alumotantite (AlTaO4), +1.6% biaxial strain in the (010) plane | MACE-MPA-0 (machine-learned potential) (remark: without LO-TO splitting) | highest optical phonon frequency at Γ 790 cm^-1
ω-Zr in P6/mmm, #191 | PET-MAD-S 1.6 (machine-learned potential) (remark: without LO-TO splitting) | highest optical phonon frequency at Γ 155 cm^-1
In2AlAs3 in I-4m2, #119, -2.4% biaxial strain in the (110) plane | r²SCAN (remark: without LO-TO splitting) | highest optical phonon frequency at Γ 353 cm^-1
4H-SiC, +1.5% biaxial strain in the (0001) plane | PET-OMat-S (machine-learned potential) (remark: without LO-TO splitting) | highest optical phonon frequency at Γ 883 cm^-1; vs observed: unstrained SiC (3-layer polytype, F-43m): highest zone-centre phonon 795 cm⁻¹ (Raman)
GaAs in F-43m, #216, on the lattice of GaP | PBEsol (remark: without LO-TO splitting) | highest optical phonon frequency at Γ 305 cm^-1; vs observed: unstrained GaAs (F-43m): highest zone-centre phonon 269 cm⁻¹ (far-infrared ellipsometry)
MoWS4, atomically thin sheet | PBE (remark: without LO-TO splitting) | highest optical phonon frequency at Γ 447 cm^-1
LiBiO2 in I4_1/amd, #141 | SevenNet-0+D3(BJ) (machine-learned potential) (remark: without LO-TO splitting) | highest optical phonon frequency at Γ 317 cm^-1
Hg2SSe in P-4m2, #115 | PET-MAD-S 1.6 (machine-learned potential) (remark: without LO-TO splitting) | highest optical phonon frequency at Γ 217 cm^-1
Ni9Pt2Pd in P4/mmm, #123 | EAM (force field) (remark: without LO-TO splitting) | highest optical phonon frequency at Γ 286 cm^-1
B2 CoAl in Pm-3m, #221, at 1.5 GPa | PBE (remark: without LO-TO splitting) | highest optical phonon frequency at Γ 332 cm^-1
Nb2C in P-3m1, #164, +1.6% biaxial strain in the (0001) plane | PBEsol (remark: without LO-TO splitting) | highest optical phonon frequency at Γ 612 cm^-1
2H-WSe2 | GFN1-xTB (tight binding) (remark: without LO-TO splitting) | highest optical phonon frequency at Γ 311 cm^-1; vs observed: highest zone-centre phonon 310 cm⁻¹ (resonant Raman scattering)
rock-salt NbC in Fm-3m, #225 | PBE (remark: without LO-TO splitting) | highest optical phonon frequency at Γ 522 cm^-1; vs observed: zone-centre TO phonon 17 THz (zone-centre optical mode, TO and LO not distinguished)
CaMg2Bi2 in P-3m1, #164, -1% uniaxial strain along [1-100] | PBEsol (remark: without LO-TO splitting) | highest optical phonon frequency at Γ 234 cm^-1
SbAsP2 in P1, #1, +4.5% shear strain between [010] and [100] | PBE+D3(BJ) (remark: without LO-TO splitting) | highest optical phonon frequency at Γ 338 cm^-1
AlGaCO in R3m, #160, at 20 GPa | MACE-MPA-0 (machine-learned potential) (remark: without LO-TO splitting) | highest optical phonon frequency at Γ 776 cm^-1
rock-salt HfN | r²SCAN (remark: without LO-TO splitting) | highest optical phonon frequency at Γ 496 cm^-1
AuZn in Pm-3m, #221, on the lattice of MnZn | MACE-MPA-0 (machine-learned potential) (remark: without LO-TO splitting) | highest optical phonon frequency at Γ 209 cm^-1
CdZn2O3 in P6_3mc, #186, +2.4% uniaxial strain along [0001] | PET-OMAD-S (machine-learned potential) (remark: without LO-TO splitting) | highest optical phonon frequency at Γ 564 cm^-1
W3GeSi5 in Cm | PET-OMat-S (machine-learned potential) (remark: without LO-TO splitting) | highest optical phonon frequency at Γ 417 cm^-1
GeSSe, atomically thin sheet | PET-OMat-S (machine-learned potential) (remark: without LO-TO splitting) | highest optical phonon frequency at Γ 353 cm^-1
CsCl-type RuZr | PET-OMAD-S (machine-learned potential) (remark: without LO-TO splitting) | highest optical phonon frequency at Γ 181 cm^-1
InGaO2 in P-6m2 | PBE+D3(BJ) (remark: without LO-TO splitting) | highest optical phonon frequency at Γ 461 cm^-1
MgSiAs2 in R-3m, #166 | PBEsol (remark: without LO-TO splitting) | highest optical phonon frequency at Γ 256 cm^-1
Pb2ZrTiO6 in P4/mmm, #123, started as P4/mmm | PBE (remark: without LO-TO splitting) | highest optical phonon frequency at Γ 761 cm^-1
InGaSSe in P-6m2, #187, -3% uniaxial strain along [0001], other dimensions held | SevenNet-0+D3(BJ) (machine-learned potential) (remark: without LO-TO splitting) | highest optical phonon frequency at Γ 281 cm^-1
breithauptite (NiSb) in P63/mmc, +2% biaxial strain in the (0001) plane | PET-MAD-S 1.6 (machine-learned potential) (remark: without LO-TO splitting) | highest optical phonon frequency at Γ 269 cm^-1
cubic perovskite PbSnO3 in Pm-3m | SevenNet-l3i5 (machine-learned potential) (remark: without LO-TO splitting) | highest optical phonon frequency at Γ 624 cm^-1
HfSn3O8 in I-42m, #121 | PBEsol (remark: without LO-TO splitting) | highest optical phonon frequency at Γ 714 cm^-1
alpha-GeTe, +1.5% biaxial strain in the (0001) plane | PBE (remark: without LO-TO splitting) | highest optical phonon frequency at Γ 129 cm^-1; vs observed: unstrained GeTe (rhombohedral, R3m): highest zone-centre phonon 140 cm⁻¹ (A1 mode, Raman)
rock-salt InN, on the lattice of ScN | LDA (remark: without LO-TO splitting) | highest optical phonon frequency at Γ 418 cm^-1; vs observed: InN (F-43m): highest zone-centre phonon 457 cm⁻¹ (film, Raman scattering)
ZrTe2, atomically thin sheet, -1.5% biaxial strain in its plane | PBEsol (remark: without LO-TO splitting) | highest optical phonon frequency at Γ 222 cm^-1